Calculated properties

| crystal | space group | case | theory | remark | result | experimental value |
|---|---|---|---|---|---|---|
| Cr₃B₄ (chromium boride) | Immm, No. 71 | - | MS2 | - | V/N 7.8 Å³ per atom | volume = 8.20 Å³/atom (diffraction) |
| ordered In₀.₂₅Ga₀.₇₅Se | P3m1, No. 156 | - | PET-MAD-S 1.6+D3(BJ) (machine-learned potential) | - | bulk modulus B 32 GPa | - |
| VSnS4 | Cmmm | at 3 GPa | PBEsol | - | V/N 19.5 Å³ per atom | - |
| GaSc₃O₆ (gallium scandium oxide) | R3, No. 146 | - | LDA | - | computed bandgap 4.17 eV | - |
| PbSi₂CGe₂ | P3m1, No. 156 | lattice parameters set to HfSi₂CGe₂ values | PBEsol | - | mean distance to the closest neighbouring atom 2.165 Å; mean Pb-site bond distance (CN = 10) 3.063 Å | - |
| PbSnTi₂O₆ (lead tin titanium oxide) | P4/mmm, No. 123 | lattice parameters set to PbSnZr₂O₆ values | PBE | doubtful | me* 0.76 m_e | - |
| ordered MgS₀.₂₅Se₀.₇₅ | Cm, No. 8 | - | LDA | - | formation energy per atom -1.24 eV atom⁻¹ | - |
| intermetallic PtNiAl₂ | P2₁, No. 4 | - | PBEsol | doubtful | electronic density of states near the Fermi level (within about 0.2 eV) 0.222 states/eV per atom | - |
| ordered RuGe₀.₅Si₀.₅ | P2₁, No. 4 | biaxial ε∥ = -2%, (001) plane | PBEsol | - | energy relative to the unstrained structure 9.954 meV atom⁻¹; ⟨σ∥⟩ (tension positive) -6.034 GPa | - |
| intermetallic CoAgAl₂ | P4/mmm, No. 123 | biaxial ε∥ = -2.4%, (001) plane | LDA | - | V/N 13.1 Å³ per atom | - |
| Y₃NbO₇ (yttrium niobium oxide) | Cmmm, No. 65 | P = 5 GPa | r2SCAN | doubtful | me* 0.91 m_e | - |
| Hf5CN4 | I4/mmm | -1.5% uniaxial strain along [110] | PBE | - | V/N 11.7 Å³ per atom | - |
| Li₂TaNbO₆ (lithium tantalum niobium oxide) | Pmm2, No. 25 | - | SevenNet-l3i5 (machine-learned potential) | - | Hill-averaged shear modulus GH 56.82 GPa; E_Hill 146.7 GPa; Poisson's ratio (Voigt–Reuss–Hill average) 0.291; isotropic aggregate VP 6.251 km/s; polycrystalline transverse sound velocity 3.397 km/s; elastic Debye temperature θD 480.6 K | - |
| AgCuSc₂S₄ (silver copper scandium sulfide) | I4̄, No. 82 | - | HSE03 | - | computed bandgap 2.17 eV | - |
| Hf3Si3N8 | R3 | - | PBE | - | computed bandgap 2.84 eV | - |
| Th₂InH₄ (thorium indium hydride) | I4/mcm, No. 140 | lattice parameters set to Th₂AlH₄ values | MACE-MPA-0 (machine-learned potential) | - | Hill-averaged shear modulus GH 61.46 GPa; E_Hill 157.7 GPa; elastic modulus C11 190.0 GPa; elastic modulus C12 80.79 GPa; elastic modulus C13 82.81 GPa; elastic modulus C33 221.9 GPa | - |
| Ti₅MoN₆ (titanium molybdenum nitride) | C2/m, No. 12 | uniaxial strain ε = -2.4% along [001] | r2SCAN | - | electronic density of states near the Fermi level (within about 0.4 eV) 0.423 states/eV per atom; energy relative to the unstrained structure 7.725 meV atom⁻¹; σ (uniaxial, tension positive) -10.58 GPa | - |
| ordered Ge₀.₈₇₅Si₀.₁₂₅ | Amm2, No. 38 | - | PET-OMAD-S (machine-learned potential) | - | V/N 22.4 Å³ per atom | - |
| Ba₂CuS₃ (barium copper sulfide) | P6̄, No. 174 | - | PBEsol | - | V/N 33.4 Å³ per atom | - |
| Sr6Ru2ZnO12 | C2/m | +2.25% biaxial strain in the (001) plane | PET-OMat-S (machine-learned potential) | - | energy relative to the unstrained structure 6.221 meV atom⁻¹; ⟨σ∥⟩ (tension positive) 3.008 GPa | - |
| α-cristobalite SiO2 | P41212 | - | PBEsol | - | energy difference ΔE with respect to the Fddd phase -11.72 meV atom⁻¹ | - |
| Rb4VS4 | P-43m | +1% biaxial strain in the (110) plane | PBE | - | mass density 2.834 g/cm^3; mean distance to the closest neighbouring atom 2.735 Å; shortest V nearest-neighbour distance 2.250 Å; longest V–neighbour distance in the first coordination sphere 2.250 Å; strain perpendicular to the (110) plane -0.793 % | - |
| intermetallic FeRu | Fd3̄m, No. 227 | - | r2SCAN | not the ground state | electronic density of states near the Fermi level (within about 0.4 eV) 1.008 states/eV per atom; spin polarization near the Fermi level 5.06 %; maximum site-projected spin moment 2.750 Bohr magnetons | - |
| TiWO₄ (titanium tungsten oxide) | I4̄m2, No. 119 | - | MS2 | - | formation energy per atom -2.47 eV atom⁻¹ | - |
| CrNbC2 | P-6m2 | - | MACE-MPA-0 (machine-learned potential) | - | formation energy per atom 0.00 eV atom⁻¹ | - |
| realgar (AsS) | P21/c | - | rev-vdW-DF2 | - | V/N 24.4 Å³ per atom | volume = 24.96 Å³/atom (293 K, diffraction) |
| wurtzite-stannite MgCu₂SiSe₄ | - | uniaxial strain ε = -3% along [100] | PET-OMat-S (machine-learned potential) | - | energy relative to the unstrained structure 4.220 meV atom⁻¹; σ (uniaxial, tension positive) -1.983 GPa | - |
| GaSbTe3 | Immm | - | LDA | doubtful: it includes the strain energy of another functional's geometry | formation energy per atom -0.07 eV atom⁻¹ | - |
| NaGaSSe | - | free-standing 2D crystal, lattice parameters set to InGaSSe values | CHGNet 0.3.0 (machine-learned potential) | without LO-TO splitting | highest Γ-point phonon frequency 219 cm⁻¹ | - |
| HfZrTi₂O₈ (hafnium zirconium titanium oxide) | Pmm2, No. 25 | +1.5% [001]/[010] shear strain | PBEsol | - | energy relative to the unstrained structure 0.226 meV atom⁻¹; τ_shear 0.414 GPa | - |
| HfVS₄ (hafnium vanadium sulfide) | - | free-standing 2D crystal, uniaxial strain εyy = -0.8%, y in-plane and ⊥ shortest lattice vector | PBE | - | total magnetic moment per atom 0.17 μB/atom | - |
| CrZn₃As₂Cl₂ | Cmm2, No. 35 | +4.5% [010]/[001] shear strain | PW91 | - | electronic density of states near the Fermi level (within about 0.2 eV) 0.228 states/eV per atom; spin polarization near the Fermi level 95.39 %; maximum site-projected spin moment 3.694 Bohr magnetons | - |